Formula; Space group; Case; Theory; Remark; Result; measured
Cu2CdO4; I41/a; -; r²SCAN; -; ΔEf -0.87 eV atom⁻¹; -
WAs2; C2/m; -; LDA; -; density of states within about 0.4 eV of the Fermi energy 0.416 states/eV per atom; -
CaMgY2; P4mm; neutral antisite yttrium on the magnesium sublattice, periodic cell with 32 atoms; r²SCAN; -; "average outward breathing displacement of the defect's nearest neighbours 0.042 Å; maximum host-atom displacement 0.120 Å"; -
CsH4AlO2F4; C2/c; neutral missing hydrogen atom (site 2 of 2), periodic cell with 24 atoms; PBEsol; -; total spin moment ms of the cell 1 Bohr magnetons; -
Sc3IrGa2Al3(10-10) surface; P-62m; 23.0 Å thin film; HSE06; doubtful: it includes the strain energy of another functional's geometry; surface energy per unit area 1.77 J/m^2; -
Sc2Ni6Si; C2/m; -; SevenNet-l3i5 (machine-learned potential); -; "shear modulus (VRH average) 46.76 GPa; polycrystalline Young's modulus (Hill) 127.4 GPa; Poisson's ratio (Hill) 0.362; longitudinal wave velocity of the polycrystalline aggregate 5.720 km/s; polycrystalline transverse sound velocity 2.661 km/s; Debye temperature (elastic) 378.1 K"; -
TaNiAl6; C2; -; r2SCAN+rVV10; -; density of states within about 0.4 eV of the Fermi energy 0.317 states/eV per atom; -
In4S3Se3; Cm; neutral missing indium atom (site 4 of 4), periodic cell with 30 atoms; HSE06; -; "average outward breathing displacement of the defect's nearest neighbours -0.440 Å; maximum host-atom displacement 2.009 Å"; -
Mg2SiO4; Cmc21; silicon-site arsenic, 1 of 6 replaced; GW (G0W0 from r2SCAN); -; "computed width of the largest electronic gap close to EF 2.580 eV; computed gap between the highest occupied and lowest unoccupied levels 2.347 eV"; undoped Mg2SiO4 (forsterite, Pnma): optical gap = 7.5 eV (single crystal, onset of absorption, possibly excitonic, band gap may be higher, optical transmission)
CuAlCl4; I-4; -; PBEsol+D3; -; "computed width of the largest electronic gap close to EF 2.659 eV; computed gap between the highest occupied and lowest unoccupied levels 2.659 eV"; CuAlCl4 (P-42c): optical gap = 4.39 eV (powder, diffuse reflectance)
Sc3AgAl3Ge2; P-62m; (10-10) surface, 11.7 Å film; vdW-DF3-opt2; -; density of states within about 0.2 eV of the Fermi energy 0.542 states/eV per atom; -
Y5Ge6; Cmmm; -; TM; -; density of states within about 0.4 eV of the Fermi energy 0.442 states/eV per atom; -
Ta6Cr5Mn(001) surface; Immm; 13.0 Å thin film; r2SCAN+rVV10; -; density of states within about 0.2 eV of the Fermi energy 1.010 states/eV per atom; -
CaPd2Au10; P-1; neutral missing gold atom (10-fold site), periodic cell with 26 atoms; HSE12s; -; density of states within about 0.4 eV of the Fermi energy 0.285 states/eV per atom; -
SbP5(001) surface; P21/m; 10.8 Å thin film; r2SCAN+SOC; -; computed bandgap 0.28 eV; -
alpha-quartz SiO2; -; silicon-site selenium, 1 of 9 replaced; PBEsol; -; substitution energy E_sub 7.72 eV; -